Calculated properties

Q: What does LDA give for Sb2AsPO10 in C2 (remark: doubtful: it includes the strain energy of another functional's geometry)?
A: The formation enthalpy is -1.83 eV/atom.

Q: What does MACE-MPA-0 (machine-learned potential) give for BeNi3Al2 in Cmmm?
A: The formation enthalpy is -0.56 eV/atom.

Task: estimate the RPBE result for the yttrium scandium indium nitride YSc₂InN₄ in I4̄m2 (remark: doubtful: it includes the strain energy of another functional's geometry).
Answer: formation enthalpy -1.27 eV/atom

Q: What does r2SCAN give for W3MoSi8 in P2/m?
A: The formation enthalpy is -0.34 eV/atom.

Task: estimate the revPBE result for Rh2SbSe8 in P-1 (remark: doubtful: it includes the strain energy of another functional's geometry).
Answer: formation enthalpy -0.13 eV/atom

Task: estimate the PET-MAD-S 1.6+D3(BJ) (machine-learned potential) result for Bi₃SbTe₆ in Cm.
Answer: formation enthalpy -0.26 eV/atom

Task: estimate the PBE result for a sheet of PbSnO2 in P21/m (1 layer) (remark: doubtful: it includes the strain energy of another functional's geometry).
Answer: formation enthalpy -1.05 eV/atom

Task: estimate the LDA result for GeTiO₃ in R3̄ (remark: doubtful: it includes the strain energy of another functional's geometry).
Answer: formation enthalpy -2.59 eV/atom

Q: What does SevenNet-0 (machine-learned potential) give for intermetallic Hf₃ZrAl₁₂ in Amm2?
A: The formation enthalpy is -0.43 eV/atom.

Q: What does PBE give for the hafnium titanium sulfide HfTi₃S₈ in Cmmm?
A: The formation enthalpy is -1.23 eV/atom.

Task: estimate the MACE-MPA-0+D3(BJ) (machine-learned potential) result for zinc-blende CdSe in F-43m.
Answer: formation enthalpy -0.58 eV/atom
Measurements on CdSe (P63mc) find a formation enthalpy of -136 kJ/mol.

Task: estimate the PET-MAD-S 1.6 (machine-learned potential) result for intermetallic TiW₅ in Cmmm.
Answer: formation enthalpy -0.08 eV/atom

Q: What does vdW-DF give for the indium aluminum gallium arsenide In₂Al₂GaAs₅ in C2?
A: The formation enthalpy is -0.42 eV/atom.

Task: estimate the PET-OMat-S (machine-learned potential) result for the cesium rubidium platinum chloride CsRbPtCl₆ in F4̄3m.
Answer: formation enthalpy -1.45 eV/atom

Q: What does PET-OMAD-S (machine-learned potential) give for Si3Ge in Cc?
A: The formation enthalpy is 0.12 eV/atom.

Q: What does PET-OMat-S (machine-learned potential) give for a 2D form of HfSeTe in P3m1 (1L) (remark: doubtful: it includes the strain energy of another functional's geometry)?
A: The formation enthalpy is -1.08 eV/atom.

Task: estimate the MACE-MPA-0 (machine-learned potential) result for a 2D form of Na₂ReIBr₅.
Answer: formation enthalpy -0.98 eV/atom

Q: What does PBEsol give for NbMoSi3C5 in Cm?
A: The formation enthalpy is 0.25 eV/atom.

Q: What does SevenNet-0 (machine-learned potential) give for intermetallic Pd₂Al in Pnma?
A: The formation enthalpy is -0.83 eV/atom.

Task: estimate the PET-OMat-S (machine-learned potential) result for intermetallic AuCuSn₂ in P3̄m1.
Answer: formation enthalpy -0.13 eV/atom

Q: What does r2SCAN give for the hafnium tin oxide HfSn₃O₈ in P3m1 (remark: doubtful: it includes the strain energy of another functional's geometry)?
A: The formation enthalpy is -1.91 eV/atom.

Task: estimate the r2SCAN+SOC result for cuprostibite (Cu₂Sb) (remark: doubtful: it includes the strain energy of another functional's geometry).
Answer: formation enthalpy 0.04 eV/atom
In the lab, it shows a formation enthalpy of -12.6 kJ/mol (γ).

Task: estimate the MACE-MPA-0 (machine-learned potential) result for ScInN2 in I41/amd.
Answer: formation enthalpy -0.82 eV/atom

Q: What does RPBE give for the indium sulfide In₂S₃ in R3̄c (remark: doubtful: it includes the strain energy of another functional's geometry)?
A: The formation enthalpy is -0.41 eV/atom.
As measured, In2S3 (I41/amd) has a formation enthalpy of -360 kJ/mol (298 K, thermochemical tables).

Q: What does PET-OMat-S (machine-learned potential) give for IrCoNiAl3 in P4mm?
A: The formation enthalpy is -0.73 eV/atom.

Q: What does MS2 give for Co₄SbAs₃S₄ in R3 (remark: doubtful: it includes the strain energy of another functional's geometry)?
A: The formation enthalpy is -0.56 eV/atom.

Q: What does PBE give for the gold copper antimonide AuCuSb₂ in P3̄m1?
A: The formation enthalpy is 0.08 eV/atom.

Q: What does PBEsol give for CsCl-type CoGa (remark: doubtful: it includes the strain energy of another functional's geometry)?
A: The formation enthalpy is -0.33 eV/atom.
Measurements on it find a formation enthalpy of -71 kJ/mol (B2).

Task: estimate the PBEsol result for Al₃GaPAs₃ in Pm.
Answer: formation enthalpy -0.43 eV/atom

Task: estimate the PBE result for the potassium nickel sulfide KNi₂S₂ in I4/mmm.
Answer: formation enthalpy -0.61 eV/atom

Q: What does r2SCAN give for intermetallic In₂GaSn₃ in I4̄m2?
A: The formation enthalpy is 0.12 eV/atom.

Task: estimate the MACE-MPA-0 (machine-learned potential) result for Ga₂Sc₂P₃N in I4/mmm.
Answer: formation enthalpy -0.68 eV/atom